Crystal  Symmetry  Functional  Result  experiment
B2 O5 Th1  #15  Boltzmann equation in r²SCAN  share of the lattice thermal conductivity that is tunnelling between modes at 300 K by the Boltzmann equation in r2SCAN 19.29 %; ratio of the best direction's lattice thermal conductivity to the worst's at 300 K by the Boltzmann equation in r2SCAN 1.54; lattice thermal conductivity in its worst direction at 300 K by the Boltzmann equation in r2SCAN 1.88 W/(m K); mean width of the phonons, as a share of their frequency, in r2SCAN at 300 K 5.8 %; mean lattice thermal conductivity in r2SCAN at 300 K 2.3 W/(m K)  -
rhombohedral aluminum carbide  -  Boltzmann equation in r²SCAN  share of the lattice thermal conductivity that is tunnelling between modes at 300 K by the Boltzmann equation in r2SCAN 1.20 %; ratio of the best direction's lattice thermal conductivity to the worst's at 300 K by the Boltzmann equation in r2SCAN 1.01; lattice thermal conductivity in its worst direction at 300 K by the Boltzmann equation in r2SCAN 28.22 W/(m K); mean width of the phonons, as a share of their frequency, in r2SCAN at 300 K 1.2 %; mean lattice thermal conductivity at 300 K by the Boltzmann equation in r2SCAN 28.42 W/(m K)  -
Ge1 Mo1 O4  #109  Boltzmann equation in r²SCAN  share of the lattice thermal conductivity that is tunnelling between modes at 300 K by the Boltzmann equation in r2SCAN 2.38 %; mean width of the phonons, as a share of their frequency, in r2SCAN at 300 K 1.2 %  -
Mo2 O9 Ra3  #167  Boltzmann equation in r²SCAN  share of the lattice thermal conductivity that is tunnelling between modes at 300 K by the Boltzmann equation in r2SCAN 30.26 %; ratio of the best direction's lattice thermal conductivity to the worst's at 300 K by the Boltzmann equation in r2SCAN 1.15; lattice thermal conductivity in its worst direction at 300 K by the Boltzmann equation in r2SCAN 1.03 W/(m K); mean width of the phonons, as a share of their frequency, at 300 K by the Boltzmann equation in r2SCAN 6.82 %; mean lattice thermal conductivity at 300 K by the Boltzmann equation in r2SCAN 1.09 W/(m K)  -
diopside (calcium magnesium metasilicate)  #15  Boltzmann equation in r²SCAN  share of the lattice thermal conductivity that is tunnelling between modes at 300 K by the Boltzmann equation in r2SCAN 7.13 %; ratio of the best direction's lattice thermal conductivity to the worst's at 300 K by the Boltzmann equation in r2SCAN 1.76; lattice thermal conductivity in r2SCAN at 300 K in the worst direction 5.95 W/(m K); mean width of the phonons, as a share of their frequency, at 300 K by the Boltzmann equation in r2SCAN 1.24 %; mean lattice thermal conductivity at 300 K by the Boltzmann equation in r2SCAN 7.74 W/(m K)  thermal conductivity = 4.96 W/(m K) (diopside, 298 K)
Ba3Sn2  P43212  Boltzmann equation in r²SCAN  share of the lattice thermal conductivity that is tunnelling between modes at 300 K by the Boltzmann equation in r2SCAN 19.00 %; ratio of the best direction's lattice thermal conductivity to the worst's at 300 K by the Boltzmann equation in r2SCAN 1.02; lattice thermal conductivity in its worst direction at 300 K by the Boltzmann equation in r2SCAN 0.71 W/(m K); mean width of the phonons, as a share of their frequency, at 300 K by the Boltzmann equation in r2SCAN 2.10 %; mean lattice thermal conductivity in r2SCAN at 300 K 0.70 W/(m K)  -
ordered Ga₀.₅Al₀.₅Sb  #160  Boltzmann equation in r²SCAN+rVV10  share of the lattice thermal conductivity that is tunnelling between modes at 300 K by the Boltzmann equation in r2SCAN 0.13 %; ratio of the best direction's lattice thermal conductivity to the worst's at 300 K by the Boltzmann equation in r2SCAN 1.08; lattice thermal conductivity in its worst direction at 300 K by the Boltzmann equation in r2SCAN 38.12 W/(m K); mean width of the phonons, as a share of their frequency, in r2SCAN with dispersion forces at 300 K 0.4 %; mean lattice thermal conductivity at 300 K by the Boltzmann equation in r2SCAN 40.16 W/(m K)  -
Al1 La2 Te1  #63  Boltzmann equation in r²SCAN  share of the lattice thermal conductivity that is tunnelling between modes at 300 K by the Boltzmann equation in r2SCAN 1.40 %; mean width of the phonons, as a share of their frequency, in r2SCAN at 300 K 1.0 %  -
Ca5 Ge3 O11  #2  Boltzmann equation in r²SCAN  share of the lattice thermal conductivity that is tunnelling between modes at 300 K by the Boltzmann equation in r2SCAN 33.27 %; ratio of the best direction's lattice thermal conductivity to the worst's at 300 K by the Boltzmann equation in r2SCAN 1.51; lattice thermal conductivity in r2SCAN at 300 K in the worst direction 1.55 W/(m K); mean width of the phonons, as a share of their frequency, at 300 K by the Boltzmann equation in r2SCAN 3.14 %; mean lattice thermal conductivity at 300 K by the Boltzmann equation in r2SCAN 2.03 W/(m K)  -
ordered ZnSe₀.₅S₀.₅  #115  Boltzmann equation in r²SCAN  share of the lattice thermal conductivity that is tunnelling between modes at 300 K by the Boltzmann equation in r2SCAN 0.40 %; ratio of the best direction's lattice thermal conductivity to the worst's at 300 K by the Boltzmann equation in r2SCAN 1.14; lattice thermal conductivity in its worst direction at 300 K by the Boltzmann equation in r2SCAN 17.57 W/(m K); mean width of the phonons, as a share of their frequency, at 300 K by the Boltzmann equation in r2SCAN 1.35 %; mean lattice thermal conductivity in r2SCAN at 300 K 19.2 W/(m K)  -
wurtzite-derived beryllium silicon nitride  -  Boltzmann equation in r²SCAN  share of the lattice thermal conductivity that is tunnelling between modes at 300 K by the Boltzmann equation in r2SCAN 0.16 %; ratio of the best direction's lattice thermal conductivity to the worst's at 300 K by the Boltzmann equation in r2SCAN 1.04; lattice thermal conductivity in its worst direction at 300 K by the Boltzmann equation in r2SCAN 140.83 W/(m K); mean width of the phonons, as a share of their frequency, in r2SCAN at 300 K 0.2 %; mean lattice thermal conductivity at 300 K by the Boltzmann equation in r2SCAN 144.46 W/(m K)  -
gadolinium disulfide  #14  Boltzmann equation in r²SCAN  share of the lattice thermal conductivity that is tunnelling between modes at 300 K by the Boltzmann equation in r2SCAN 6.00 %; mean width of the phonons, as a share of their frequency, in r2SCAN at 300 K 1.9 %  -
layered perovskite praseodymium titanate  -  Boltzmann equation in r²SCAN  share of the lattice thermal conductivity that is tunnelling between modes at 300 K by the Boltzmann equation in r2SCAN 29.37 %; ratio of the best direction's lattice thermal conductivity to the worst's at 300 K by the Boltzmann equation in r2SCAN 1.94; lattice thermal conductivity in r2SCAN at 300 K in the worst direction 1.66 W/(m K); mean width of the phonons, as a share of their frequency, at 300 K by the Boltzmann equation in r2SCAN 2.91 %; mean lattice thermal conductivity at 300 K by the Boltzmann equation in r2SCAN 2.62 W/(m K)  -
defect chalcopyrite cadmium indium telluride  -  Boltzmann equation in r²SCAN+rVV10  share of the lattice thermal conductivity that is tunnelling between modes at 300 K by the Boltzmann equation in r2SCAN 2.00 %; ratio of the best direction's lattice thermal conductivity to the worst's at 300 K by the Boltzmann equation in r2SCAN 1.11; lattice thermal conductivity in its worst direction at 300 K by the Boltzmann equation in r2SCAN 2.55 W/(m K); mean width of the phonons, as a share of their frequency, at 300 K by the Boltzmann equation in r2SCAN 1.20 %; mean lattice thermal conductivity in r2SCAN with dispersion forces at 300 K 2.64 W/(m K)  thermal conductivity = 1.2 W/(m K) (300 K)
indium oxybromide  #59  Boltzmann equation in r²SCAN+rVV10  share of the lattice thermal conductivity that is tunnelling between modes at 300 K by the Boltzmann equation in r2SCAN 1.67 %; ratio of the best direction's lattice thermal conductivity to the worst's at 300 K by the Boltzmann equation in r2SCAN 10.52; lattice thermal conductivity in r2SCAN with dispersion forces at 300 K in the worst direction 0.66 W/(m K); mean width of the phonons, as a share of their frequency, in r2SCAN with dispersion forces at 300 K 2.6 %; mean lattice thermal conductivity at 300 K by the Boltzmann equation in r2SCAN 4.77 W/(m K)  -
SrSnTeO6  P312  Boltzmann equation in r²SCAN  share of the lattice thermal conductivity that is tunnelling between modes at 300 K by the Boltzmann equation in r2SCAN 1.59 %; ratio of the best direction's lattice thermal conductivity to the worst's at 300 K by the Boltzmann equation in r2SCAN 2.29; lattice thermal conductivity in its worst direction at 300 K by the Boltzmann equation in r2SCAN 4.34 W/(m K); mean width of the phonons, as a share of their frequency, at 300 K by the Boltzmann equation in r2SCAN 1.05 %; mean lattice thermal conductivity in r2SCAN at 300 K 8.08 W/(m K)  -